cubic Na3PSe4 (No. 217), substitutional S impurity at the Se site, 1 in 16 by B1WC → computed widest gap near the Fermi level 2.192 eV, computed gap between filled and empty levels 2.192 eV
monoclinic Al2Cu2S3Se (No. 5), substitutional Zn impurity at the Al site, 1 in 8 by r2SCAN → computed widest gap near the Fermi level 2.073 eV, computed gap between filled and empty levels 0.000 eV
monoclinic BiLaRb2Se4 (No. 10), neutral antisite Rb on the La sublattice, 32-atom cell by PBEsol → computed widest gap near the Fermi level 1.736 eV, computed gap between filled and empty levels 0.000 eV
chalcopyrite GaCuS2, substitutional Na impurity at the Cu site, 1 in 10 by PBEsol → computed widest gap near the Fermi level 0.847 eV, computed gap between filled and empty levels 0.847 eV; vs experimental value: undoped GaCuS2 (chalcopyrite, I-42d): band gap = 2.38 eV (298 K)
orthorhombic LiH2SeI (No. 51), neutral H interstitial, 40-atom cell by HSE06 → computed widest gap near the Fermi level 2.386 eV, computed gap between filled and empty levels 1.784 eV, net spin moment of the cell 1 μB, largest spin moment on one atom 0.422 μB
monoclinic Ga2BaO4 (No. 9), substitutional Al impurity at the Ga site (site 1 of 2), 1 in 8 by HSE06 → computed widest gap near the Fermi level 4.733 eV, computed gap between filled and empty levels 4.733 eV
ζ-Nb2O5, substitutional Y impurity at the Nb site, 25% Y by DSH (remark: doubtful) → computed widest gap near the Fermi level 3.184 eV; vs experimental value: undoped Nb2O5 (amorphous): band gap = 3.4 eV
orthorhombic In3Sc4N7 (No. 44) by HSE06 → computed widest gap near the Fermi level 2.211 eV, computed gap between filled and empty levels 2.211 eV
orthorhombic PbCsCl2Br (No. 65) by HSE06 → computed widest gap near the Fermi level 2.716 eV, computed gap between filled and empty levels 2.716 eV; vs experimental value: PbCsCl2Br (alloy, Pnma): band gap = 2.88 eV
sellaite (MgF2) by revPBE0 → computed widest gap near the Fermi level 10.31 eV, computed gap between filled and empty levels 10.31 eV; vs experimental value: band gap = 12.0 eV
Sc2InAlN4 (P4/mmm) by HISS → computed widest gap near the Fermi level 2.640 eV, computed gap between filled and empty levels 2.640 eV
ε-InSe (No. 187), substitutional Fe impurity at the Se site (site 1 of 2), 6.25% Fe by LDA (remark: doubtful: the moment doesn't fit the electron count, so bands are partly filled on this k-mesh) → computed widest gap near the Fermi level 0.213 eV; vs experimental value: undoped InSe (P-6m2): band gap = 1.31 eV (4 K, near-band-edge photoluminescence peak)
triclinic Sn2Zn2Cu4TeS5Se2 (No. 1), far pair by mBEEF (remark: doubtful) → computed widest gap near the Fermi level 0.506 eV
orthorhombic ordered Sn0.25Si0.25Ge0.5 (No. 26), neutral antisite Ge on the Si sublattice, 32-atom cell by HSEsol → computed widest gap near the Fermi level 0.351 eV, computed gap between filled and empty levels 0.351 eV
tetragonal ZnCdSSe (No. 115) by rSCAN → computed widest gap near the Fermi level 1.486 eV, computed gap between filled and empty levels 1.486 eV; vs experimental value: Cd0.5Zn0.5S0.5Se0.5 (wurtzite, P63mc): band gap = 2.43 eV (film, 300 K, optical transmission)
orthorhombic Cu2MgSiS4 (No. 31) by sX-LDA → computed widest gap near the Fermi level 3.012 eV, computed gap between filled and empty levels 3.012 eV; vs experimental value: band gap = 3.2 eV (orthorhombic)